Simulation summary

We ran r2SCAN on hexagonal lanthana (P-3m1) and found that its mean atomic volume is 16.4 Å3/atom. As measured, La2O3 (Ia-3) has a volume of 18.62 Å³/atom (diffraction).
We ran HSE06 on CsO3Br (R3m) and found that its mean atomic volume is 21.2 Å3/atom.